Simulation summary

Calculations on Au2CuIn (space group Pmmm) with PET-OMat-S (machine-learned potential) yield an E_form of -0.1 eV atom⁻¹.
Calculations on K2Co3Ge5O14 (space group P-1, #2) with PBE+U yield an E_form of -1.9 eV atom⁻¹.
With PET-OMAD-S (machine-learned potential), we obtain for CsGaCuAs2 (space group P-4m2, #115) an E_form of -0.2 eV atom⁻¹.
Calculations on PtPdSi (space group F-43m, #216) with r2SCAN meta-GGA yield an E_form of -0.7 eV atom⁻¹.
Calculations on Ir2RhNiAl4 (space group P4mm) with SevenNet-0 (machine-learned potential) yield an E_form of -0.9 eV atom⁻¹.
Calculations on BeNiO2 (space group P3m1, #156) with AM05 yield an E_form of -1.6 eV atom⁻¹.
With SevenNet-l3i5 (machine-learned potential), we obtain for KTaO3 (space group R-3, #148) an E_form of -2.7 eV atom⁻¹. Experimentally, KTaO3 (perovskite, Pm-3m) has a formation enthalpy of -1408 kJ/mol (powder, calorimetry).
Calculations on FePb2 (space group P4_2/mnm, #136) with DFT (PBE) (remark: doubtful) yield an E_form of 0.4 eV atom⁻¹.
With DFT (PBE), we obtain for Fe2Pt3Ni3 (space group Pmm2, #25) (remark: doubtful: it includes the strain energy of another functional's geometry) an E_form of -0.1 eV atom⁻¹.
Calculations on ordered Hf0.5Ti0.5Se2 (space group R-3m, #166) with MACE-MPA-0 (machine-learned potential) yield an E_form of -0.9 eV atom⁻¹.
Calculations on B4Si (space group R-3m, #166) with DFT (PBEsol) yield an E_form of 0.2 eV atom⁻¹. Experimentally, B4Si (R-3m) has a formation enthalpy of -86.56 kJ/mol, or -0.1794 eV/atom (298 K).
With rev-vdW-DF2, we obtain for CuCdPb2O4 (space group P4mm, #99) an E_form of -1.0 eV atom⁻¹.
With MACE-MPA-0 (machine-learned potential), we obtain for VReS3Te (space group P3m1) (remark: doubtful: it includes the strain energy of another functional's geometry) an E_form of -0.4 eV atom⁻¹.
Calculations on a two-dimensional structure of SnI2 with r2SCAN meta-GGA (remark: doubtful: it includes the strain energy of another functional's geometry) yield an E_form of -0.7 eV atom⁻¹.
Calculations on ordered MoSe1.5Te0.5 (space group P-3m1, #164) (P-3m1 atomic arrangement with 6% mixed pairs) with DFT-LDA (remark: doubtful: it includes the strain energy of another functional's geometry) yield an E_form of -0.6 eV atom⁻¹.
With DFT (PBEsol), we obtain for CSi3O8 (space group C2/m, #12) an E_form of -1.9 eV atom⁻¹.
With rVV10, we obtain for MoWS3Se (space group Pm, #6) an E_form of -0.8 eV atom⁻¹.
Calculations on a sheet of CuSnO2 with DFT (PBEsol) yield an E_form of -0.8 eV atom⁻¹.
With DFT (PBEsol), we obtain for CuZn3O4 (space group Cm, #8) an E_form of -1.2 eV atom⁻¹.
Calculations on ZrWSe2Te2 (space group P2/m, #10) with DFT (PBE) (remark: doubtful: it includes the strain energy of another functional's geometry) yield an E_form of -0.5 eV atom⁻¹.
With MACE-MPA-0 (machine-learned potential), we obtain for HfTaNb2N4 (space group R-3m, #166) an E_form of -1.2 eV atom⁻¹.
With SevenNet-0 (machine-learned potential), we obtain for KCrAs2S7 (space group C2, #5) an E_form of -0.4 eV atom⁻¹.
With SevenNet-l3i5 (machine-learned potential), we obtain for ordered Zr0.25Ti0.75Se2 (space group C222, #21) an E_form of -1.0 eV atom⁻¹.
With DFT-LDA, we obtain for NaLaTi2O6 (space group Pmm2, #25) an E_form of -3.5 eV atom⁻¹.
With r²SCAN+D3(BJ), we obtain for Zr3Ag3Hg2 (space group Pmm2, #25) (remark: doubtful: it includes the strain energy of another functional's geometry) an E_form of 0.0 eV atom⁻¹.
With DFT (PBE), we obtain for PbTiO2Se (space group Pmm2) (remark: doubtful: it includes the strain energy of another functional's geometry) an E_form of -1.7 eV atom⁻¹.
Calculations on InGaAlAs3 (space group P3m1, #156) with DFT-LDA yield an E_form of -0.3 eV atom⁻¹.
With SevenNet-l3i5 (machine-learned potential), we obtain for SrPbSn2O6 (space group Pmn21) an E_form of -1.8 eV atom⁻¹.
With DFT (PBE), we obtain for wurtzite CdS (space group P63mc) an E_form of -0.6 eV atom⁻¹. In the lab, CdS (P63mc) shows a formation enthalpy of -149.6 kJ/mol (greenockite, 298.15 K).
With PET-OMat-S (machine-learned potential), we obtain for MnFeCo2Ni4 (space group C2/m, #12) an E_form of -0.1 eV atom⁻¹.
With DFT (PBE), we obtain for Cs2PtCl3I3 (space group R3m, #160) an E_form of -1.1 eV atom⁻¹.
With MACE-MPA-0 (machine-learned potential), we obtain for YScGa2O6 (space group P2_1/c, #14) an E_form of -2.7 eV atom⁻¹.